[AM05] spinel cadmium ferrite [Fd-3m] (remark: in its own antiferromagnetic order): total magnetic moment per atom = 0.00 μB/atom
[r2SCAN+U] α-Fe2O3 [R-3c] (remark: in its own antiferromagnetic order): total magnetic moment per atom = 0.00 μB/atom; vs expt.: saturation moment per atom = 0.002 μB (α (hematite), in a saturating field, along perpendicular to [111], weak ferromagnetic moment of canted antiferromagnet)
[LAK] full-Heusler Cu2MnIn: total magnetic moment per atom = 1.02 μB/atom; vs expt.: saturation moment per atom = 1 μB (moment per Mn)
[vdW-DF3-opt2] triclinic CuWO4 [P-1] (remark: in its own antiferromagnetic order): total magnetic moment per atom = 0.00 μB/atom